How well do first-principles methods describe millerite (NiS) (R3m)?

Thermal expansion at 300 K: calculated: DFT-PBEsol 10.64 10⁻⁶/K; PET-OMAD-S (machine-learned potential) 10.28 10⁻⁶/K | experiment: 14.5 10⁻⁶/K (295 K)
Cohesive energy: calculated: r²SCAN+rVV10 4.47 eV/atom; DFT (r2SCAN) 4.26 eV/atom; RPA, on the r²SCAN structure 3.87 eV/atom; DFT-PBE 4.28 eV/atom | experiment: 4.12 eV per atom (millerite)